DFT results

hybrid DFT (HSE06) run on GeSSe in P3m1, atomically thin sheet, 2 ML finished: computed band gap = 0.50 eV
DFT (PBE) run on YScN₂ in P4/nmm, (100) surface, 8.4 Å thick film (remark: doubtful: the gap is so narrow that the bands may be crossed or inverted) finished: computed band gap = 0.02 eV
HSE06@PBE run on Ga₂AlN₃ in P3m1 finished: computed band gap = 3.65 eV; vs observed: Ga2AlN3 (alloy, P63mc): band gap = 4.09 eV (film, photoluminescence peak)
DFT (PBEsol) run on zinc-blende BP in F-43m, (110) surface, 6.4 Å thick film finished: computed band gap = 0.56 eV; vs observed: bulk BP (adamantine, F-43m): band gap = 2.0 eV (300 K)
DFT (LDA) run on Y₉ScIn₂N₁₂ in C2/m finished: computed band gap = 0.69 eV
r²SCAN+SOC run on B₂NSb in P3m1 finished: computed band gap = 0.00 eV
optB88-vdW run on BaSnPCl in R3m, atomically thin sheet, 4 ML finished: computed band gap = 0.00 eV
DFT (LDA) run on ordered ZnSe₀.₅Te₀.₅ in P3m1, (11-20) surface, 6.2 Å thick film finished: computed band gap = 2.09 eV; vs observed: bulk ZnSe0.5Te0.5 (alloy, F-43m): band gap = 2.12 eV
PBE0@PBE run on hexagonal diamond Si in P6₃/mmc, (10-10) surface, H-terminated 13.3 Å slab (remark: doubtful: differences from other cells or methods may come from unequal k-meshes, smearings or other settings) finished: computed band gap = 2.03 eV; vs observed: bulk Si (4-layer polytype, P63/mmc): band gap = 1.2 eV (optical transmission)
DFT (LDA) run on GaAlN2 in P3m1, (11-20) surface, 4.8 Å film finished: computed band gap = 1.46 eV
DFT (PBE) run on thortveitite-type Mg₂P₂O₇, (110) surface, 5.0 Å thick film finished: computed band gap = 4.58 eV
B3LYP run on hexagonal InN, (11-20) surface, 5.4 Å thick film finished: computed band gap = 1.50 eV; vs observed: bulk InN (P63mc): band gap = 0.7 eV (photoluminescence)
DFT (PBEsol) run on MgCd₂Se₂S in P2₁ finished: computed band gap = 1.39 eV
DFT (PBEsol) run on Cs₂SnPbBr₆ in P4/mmm finished: computed band gap = 0.72 eV
DFT (r2SCAN) run on Li₃AgPd₂H₄ in Amm2 finished: computed band gap = 0.00 eV
DFT (PBE) run on ordered Mg₀.₈Cd₀.₂Se in R3m finished: computed band gap = 1.63 eV
DFT (PBE) run on ordered InAs₀.₂₅P₀.₅Sb₀.₂₅ in I-42m finished: computed band gap = 0.00 eV
PBE0@PBE run on CuPt-ordered Ga2PAs in R3m, (11-20) surface, 5.9 Å film finished: computed band gap = 1.50 eV; vs observed: bulk Ga2PAs (alloy, F-43m): band gap = 2.0 eV (300 K)
DFT (LDA) run on ordered BiSbSe₁.₅Te₁.₅ in C2/m finished: computed band gap = 0.00 eV
GLLB-SC run on ordered CdS₀.₇₅Se₀.₂₅ in Cm finished: computed band gap = 2.09 eV
PBE+D3 run on GaB₂As₃ in Imm2 finished: computed band gap = 0.53 eV
DFT (PBE) run on AgTcO₄ in I4₁/a finished: computed band gap = 1.70 eV
HSE06@PBE run on Ge₃SSeTe in Cm finished: computed band gap = 0.59 eV
HSEsol run on ScSnGeSbTe₅ in P3m1 finished: computed band gap = 0.76 eV